DFT results

compound & symmetry & system & functional & remark & average volume per atom [Å³ per atom] & measured \\
\hline
In$_4$Te$_2$SeS & R3m & biaxial ε$_∥$ = +0.75%, (0001) plane & r2SCAN+D4 & - & 32.3 & - \\
HfZr$_4$CN$_4$ & R3m & - & MACE-MPA-0 (machine-learned potential) & - & 12.3 & - \\
orthorhombic CaZrO3 & Pnma & +1.6% biaxial strain in the (010) plane & hybrid DFT (HSE06) & - & 13.2 & unstrained CaZrO3 (Pnma): volume 12.87 Å³/atom (diffraction) \\
ordered Si$_{0.5}$Ge$_{0.125}$Sn$_{0.375}$ & P3m1 & biaxial ε$_∥$ = +0.8%, (0001) plane & r2SCAN+D3(BJ) & - & 25.9 & - \\
HfNbF$_6$ & I4/mmm & - & DFT (PBEsol) & - & 17.5 & - \\
TiBi & Pm-3m & - & SCAN & - & 21.1 & - \\
KTlO & C2/m & - & WC & - & 23.3 & volume 23.41 Å³/atom (diffraction) \\
orthorhombic Au2TeS & Cmc2_1 & - & MACE-MPA-0 (machine-learned potential) & - & 26.3 & - \\
Pt$_5$InGe & P4/mmm & - & hybrid DFT (HSE06) & - & 16.3 & - \\
MgAuP & P6$_3$/mmc & - & TM & - & 17.7 & - \\
Ba$_3$ScPt$_4$ & P4/mmm & - & hybrid DFT (HSE06) & - & 25.0 & - \\
UCoP$_2$ & I4/mmm & - & DFT (LDA) & doubtful & 14.6 & - \\